Computed values

* ZnAl₂GeO₆ [P6̄m2], under 1.5 GPa pressure: LAK density of electronic states g(E) within roughly 0.2 eV on either side of the Fermi level 0.070 states/eV per atom
* InLiSe [P4/mmm]: MACE-MPA-0 (machine-learned potential) c44 0.74 GPa
* SrSnHf₂O₆ [P4/mmm]: HSE06@PBE calculated bandgap energy 4.16 eV
* ScSbSe₂Te, two-dimensional (2D) nanosheet, +2% in-plane biaxial strain: LDA (remark: doubtful) E_vac − E_CBM 4.43 eV
* cubic ReO₃, uniaxial strain ∥ [001]: +1%: r²SCAN calculated bandgap energy 0.00 eV; vs measured: unstrained ReO3 (Pm-3m): band gap 0 eV (metallic, no gap)
* MnIrAl2 [P4/mmm], on the lattice of MnNiAl2: PBE magnetization M 0.38 Bohr magnetons per atom
* Co₄NiSi₁₀ [Immm], (001) biaxial strain, ε = -0.8%: r²SCAN density of electronic states g(E) within roughly 0.4 eV on either side of the Fermi level 0.268 states/eV per atom, total energy per atom referenced to zero strain 1.748 meV atom⁻¹, mean in-plane stress (negative in compression) -2.896 GPa
* In₄GaNAs₄ [I4̄m2]: PBEsol crystal density 5.808 g/cm³, average nearest-neighbor distance 2.461 angstrom, unit-cell parameter a 4.102 angstrom, lattice constant c 28.64 angstrom, mean distance d_avg of the 4 nearest atoms from the N site 2.282 angstrom
* Hf2ZrNbO8 [P-4m2], +2.4% biaxial strain in the (001) plane, other dimensions held: PET-OMat-S (machine-learned potential) total energy per atom referenced to zero strain 21.72 meV atom⁻¹, mean in-plane stress (negative in compression) 12.31 GPa
* ZrMoN₂ [P3̄m1], (0001) biaxial strain, ε = +0.5%: PBEsol total energy per atom referenced to zero strain 0.804 meV atom⁻¹, mean in-plane stress (negative in compression) 2.715 GPa
* Cs₂AgInCl₆ double perovskite [Fm3̄m]: PBE+D3(BJ) heat of formation -1.68 eV/atom
* Sc₂GaN₃ [C2/m], uniaxial strain ∥ [100]: -1%: PBE electron effective mass m* 0.37 m_e
* HgZnSeTe [P3m1], (112̄0) biaxial strain, ε = +3%: Stillinger-Weber (force field) (remark: without LO-TO splitting) highest optical phonon frequency at Γ 283 1/cm
* SiGe [P3m1], uniaxial strain ∥ [11̄00]: -0.5%: PBE average strain perpendicular to the loading direction 0.093 %
* NiCu₄ [C2/m], (001) biaxial strain, ε = +3%: PBE d_max from Ni to its first coordination shell 2.656 angstrom, strain perpendicular to the (001) plane -3.732 %
* VReSTe₃ [P3m1], under 2 GPa pressure: LDA density of electronic states g(E) within roughly 0.2 eV on either side of the Fermi level 0.948 states/eV per atom
* In2Au3Sb5 [R3m]: RPBE atomic volume 33.6 Å3/atom
* CaSrHf₂O₆ [Amm2]: PBE (remark: without LO-TO splitting) highest optical phonon frequency at Γ 777 1/cm
* Ti₅MoIr₆ [Pm], (010) biaxial strain, ε = +0.75%: PBEsol atomic volume 14.8 Å3/atom
* Cd3ZnPbSeTe4 [C222]: PET-OMat-S (machine-learned potential) atomic volume 35.8 Å3/atom
* RbKFeO₂ [P2₁2₁2₁]: PBE+U largest atomic spin magnetic moment 3.670 μ_B
* Sr₂ScTaO₆ [Amm2]: vdW-DF (remark: doubtful: it includes the strain energy of another functional's geometry) heat of formation -3.42 eV/atom
* wurtzite AlSb [P63mc]: HSE06 calculated bandgap energy 1.57 eV; vs measured: AlSb (zincblende, F-43m): band gap 1.6 eV (0 K)
* FeNiCu₃Al₅ [Cm]: PBE heat of formation -0.22 eV/atom
* In₂Ga₃AlSb₆ [P3m1]: PBEsol (remark: doubtful: it includes the strain energy of another functional's geometry) heat of formation -0.07 eV/atom
* ZrMoGeSi₃ [Amm2], -2.25% [100] uniaxial strain, lateral dimensions fixed: LDA density of electronic states g(E) within roughly 0.2 eV on either side of the Fermi level 0.393 states/eV per atom
* AgAlO₂ [P4/mmm]: PBE+D3(BJ) (remark: doubtful) density of electronic states g(E) within roughly 0.2 eV on either side of the Fermi level 0.137 states/eV per atom
* SrZrC₂I₂ [Cm]: r²SCAN+rVV10 density of electronic states g(E) within roughly 0.2 eV on either side of the Fermi level 0.355 states/eV per atom
* BaCrSb₂ [I4/mmm], under 3 GPa pressure: WC density of electronic states g(E) within roughly 0.2 eV on either side of the Fermi level 0.688 states/eV per atom, largest atomic spin magnetic moment 3.378 μ_B
* InScN₂ [P3m1]: PET-MAD-S 1.6 (machine-learned potential) c44 53.79 GPa
* InGaAlN₃ [Cm]: PBEsol heat of formation -0.65 eV/atom
* GeSi3 [R3m]: LDA (remark: without LO-TO splitting) highest optical phonon frequency at Γ 501 1/cm; vs measured: Si0.75Ge0.25 (diamond-type random alloy, Fd-3m): highest zone-centre phonon 502 cm⁻¹ (film, 300 K, Raman scattering)